Simulation summary

PBEsol on rescaled r2SCAN geometries run on iridium (space group #225), free-standing wire, 1.22 nm across and running along [111],, 55 atoms per unit cell, T = 300 K, transport along the wire axis (remark: not checked against measurements) finished: ballistic conductance = 10.4 G₀, conductance per unit cross-section in the ballistic limit = 0.691 ×10¹⁵ S/m², area-normalized ballistic conductance relative to bulk = 0.359, conductivity relative to bulk at the same constant relaxation time = 0.105
HSE06+D3(BJ)//r2SCAN+rVV10 run on AlN(10-10)-supported Cu_4 cluster (bare support), not reacted with the substrate (remark: the same calculation in r2SCAN+rVV10 missed its lab check; the flat form isn't level) finished: energy of the heaped or upright form less the flat-lying form = 0.80 eV
RPBE run on A15 Mo3Sn (space group #223) finished: cell parameter a = 5.1439 angstrom; vs measured: a = 5.094 Å
r2SCAN on r2SCAN+rVV10 geometries run on clean (110) surface of RuAl, C atom (bonded to 2 H and 2 C; one of 2 alike) of intact adsorbed tricarbonyl(1,3-cyclohexadiene)ruthenium, coverage 1.00 × 10¹⁴ cm⁻² finished: ground-state Bader charge of C = 0.02 e
LAK on r2SCAN geometries run on amorphous InGaZnO4 generated with a cooling rate of 270 K/ps, O atom (bonded to 1 In, 1 Ga and 2 Zn; 3.43 Å from the defect) at interstitial H (charge +1; as a hydroxyl; nearest metals Ga at 2.4 Å, Zn at 2.4 Å, Zn at 2.6 Å, Zn at 2.9 Å and Zn at 3.2 Å) (remark: such values missed their lab check; a learned potential made the glass) finished: C_Q(¹⁷O) = -1.94 MHz
LAK + Boltzmann transport with a constant mean free path run on cubic dititanium carbide, after r2SCAN structural relaxation (remark: the same calculation in r2SCAN missed its lab check) finished: Hall carrier concentration nH at 295 K (from the magnitude of the mean RH) = 1.23 ×10²² cm⁻³, Hall mobility at 295 K divided by the mean free path in nm = 1.99 cm2/V·s
transition-state theory on rev-vdW-DF2//r2SCAN+rVV10 (no better than guessing on published processes) run on clean Ru(0001) vs. SiOCH modelled as methylated a-SiO2 with 2.8 Si-CH3/nm² and 1.4 OH/nm², initial uptake of tricarbonyl(2,3-dimethylbutadiene)ruthenium after the inhibitor acetylacetone (enol) (100 Pa; a full layer wherever it stays), precursor pressure of 10 Pa (remark: this method missed its lab check on sticking probabilities; first steps on ideal surfaces, not a film's selectivity; one patch of a glass that a learned potential made; the slab may have a lower form; this approach missed its lab check on selectivity; uptake on Ru(0001) may be too high; uptake on SiOCH may be too low) finished: orders of magnitude by which uptake on Ru(0001) is faster than on SiOCH at 150 °C = -6.5
ωB97M-V without VV10//ωB97X-D3(BJ) run on gaseous Ta(SiMe3)Cl4, name: tetrachloro(trimethylsilyl)tantalum (remark: not checked against measurements) finished: static electronic polarizability (αxx + αyy + αzz)/3 = 24.9 Å3
scalar-relativistic CCSD(T) run on an isolated pair of neutral Cs and Bi atoms, lowest electronic state found, relative to the separate atoms (remark: not checked against measurements) finished: interaction potential at an internuclear distance of 0.45 Å = 6738.2 eV, interaction potential at an internuclear distance of 0.5 Å = 4917.3 eV, interaction potential at an internuclear distance of 0.6 Å = 2752.6 eV, interaction potential at an internuclear distance of 0.7 Å = 1616.2 eV, interaction potential at an internuclear distance of 0.8 Å = 1002.9 eV, interaction potential at an internuclear distance of 0.9 Å = 637.5 eV
r2SCAN with HSE06 band edges run on ferroelectric orthorhombic hafnia, P_i (remark: a lower state may be missing; such peaks were too low in GaN) finished: vertical emission energy for radiative hole capture by the -1 state = 1.94 eV
HSE06 + Boltzmann transport with a constant mean free path run on hexagonal zirconium monophosphide, after r2SCAN structural relaxation (remark: not checked against measurements) finished: three-axis average of the transverse orbital MR at a field-mean free path product of 100 T nm = 4.1 %, three-axis average of the transverse orbital MR at a field-mean free path product of 1000 T nm = 110 %, ordinary (orbital) longitudinal magnetoresistance averaged over three axes at a field–mean-free-path product of 100 T nm = 2.2 %, ordinary (orbital) longitudinal magnetoresistance averaged over three axes at a field–mean-free-path product of 1000 T nm = 37 %
ωB97X-D3(BJ) run on gaseous TiCl(OMe)⁺, doublet, cation of: chloro(methoxo)titanium finished: Ti–Cl distance = 2.164 angstrom, Ti–O distance = 1.709 angstrom, angle between the Ti–Cl and Ti–O bonds = 130 °
PBEsol on r2SCAN+rVV10 geometries run on a shorted capacitor of polar (Pca21) HfO2 (001) between VO2-ended SrVO3(001) electrodes, 8 cation planes thick, cubic perovskite SrVO3 strained to fit the film, abrupt single-domain model, polarization counted from cubic fluorite (remark: the same calculation in HSE06 missed its lab check; the electrode is strained by up to 7.2%; an electrode reconstructed; sensitive to spin) finished: EC − EF at the interface that the polarisation points away from = 2.19 eV, electron barrier Φe at the interface with positive bound polarization charge = 2.76 eV, p-type Schottky barrier with polarisation pointing away from the interface = 2.23 eV, hole injection barrier at the electrode to which the polarization points = 1.66 eV
r2SCAN+rVV10//rev-vdW-DF2 run on cyclopentadiene adsorbed on N/Ti-terminated TiN(100) (remark: the same calculation in rev-vdW-DF2 missed its lab check) finished: adsorption energy ΔE_ads (exothermic negative) = -0.83 eV, formation energy relative to CH4(g) and H2(g) = 5.93 eV
BEEF-vdW on rev-vdW-DF2 geometries run on β-Si3N4(0001) with 6.0 OH and 6.0 NH per nm², ordered monolayer of the silanetriol C12H28O3Si (O-H* + R-Si(OH)3 → O-Si(OH)2R* + H2O, R = dodecyl), 2 molecules per nm², 1 per cell (remark: not checked against measurements; the silanes aren't cross-linked) finished: energy of reaction per attached molecule starting from the unfunctionalised substrate and the gas (negative if downhill) = -1.34 eV
r2SCAN-D4//ωB97X-D3(BJ) run on dissociative electron attachment to gas-phase CHCl2Br yielding H⁻ and CCl2Br (remark: not checked against measurements) finished: thermochemical threshold at 0 K = 3.02 eV